[HSE06, as a correction to r²SCAN+rVV10] In3AsSe6 (space group P-1), (010) surface: ionization energy (HSE06) = 5.44 eV, HSE06 electron affinity of the most stable surface = 4.45 eV
[DFT-r2SCAN] CsSc7Ir6Pt2Al3Te2 (space group Pmmm, orthorhombic): shear modulus of elasticity = 43 GPa, modulus of elasticity = 108 GPa
[r²SCAN+D4] gallium selenide GaSe2 (space group P-1, triclinic): volumetric mass density = 4.87 g/cm3, decomposition energy ΔEd (compound minus competing phases) = 89 meV atom⁻¹
[DFT-r2SCAN] calcium gold silicide Ca8Au3Si12 (space group P2, monoclinic): volumetric mass density = 4.17 g/cm3, decomposition energy ΔEd (compound minus competing phases) = 75 meV atom⁻¹, energy of cohesion = 4.18 eV/atom, electronic density of states at the Fermi level N(EF) = 0.41 per eV per atom
[DFT-r2SCAN] Zr-Tl compound ZrTl2 (space group P4/mmm, tetragonal), (1 0 0) slab: work function φ = 4.0 eV
[DFT-HSE06] yttrium tungsten oxide Y6WO12 (space group R-3, rhombohedral): average volume per atom = 13 Å³/atom; vs experiment: volume = 13.45 Å³/atom (diffraction)
[DFT-r2SCAN] MnSn2V8WO28 (space group P-1, triclinic): largest atomic magnetic moment = 3.95 μ_B, magnetization = 0.00 T, ferromagnetic stabilization energy relative to the lowest competing magnetic order = -1 meV per magnetic atom
[DFT-HSE06] PbBi5O7(NO3)4F (space group P1, triclinic): calculated min. direct gap = 2.66 eV, calculated E_gap with SO coupling = 2.38 eV
[DFT-r2SCAN] Mg-Pt-Tl compound Mg7Pt8Tl (space group P4/mmm, tetragonal): average volume per atom = 16 Å³/atom
[DFT-r2SCAN] Ni-Pt compound Ni6Pt (space group C2/m, monoclinic): largest atomic magnetic moment = 0.85 μ_B, magnetization = 0.72 T, abs((N_↑ − N_↓)/(N_↑ + N_↓)) at EF = 75 %, ferromagnetic stabilization energy relative to the lowest competing magnetic order = 57 meV per magnetic atom
[DFT-HSE06] Gd2Zr2O7 (space group Fd-3m): formation energy from the elements = -3.6 eV/atom
[DFT-r2SCAN] Ta2C (space group R-3m): average volume per atom = 14 Å³/atom; vs experiment: Ta2C (P-3m1): volume = 13.77 Å³/atom (293 K, diffraction)
[DFT-r2SCAN] LuOF (space group R-3m, rhombohedral): net magnetization = 0.0 μ_B/atom
[the study of a molecule's splitting in DFT (r²SCAN, on a path from the gas that only a learned potential relaxed)] Ba2Sr3CaSi2O10 (space group Cmmm), (111) surface (remark: on the first side of (111)): activation barrier Ea for dissociative adsorption of H2(g) calculated with the r2SCAN functional = 0 eV
[DFT-r2SCAN] sodium copper rhodium oxide NaCu6Rh9O18 (space group P31m, trigonal): volumetric mass density = 6.47 g/cm3, decomposition energy ΔEd (compound minus competing phases) = 31 meV atom⁻¹, energy of cohesion = 4.53 eV/atom, electronic density of states at the Fermi level N(EF) = 0.31 per eV per atom
[DFT-HSE06] Mg31TiIrV15O72 (space group P3, trigonal): calculated E_gap with SO coupling = 1.38 eV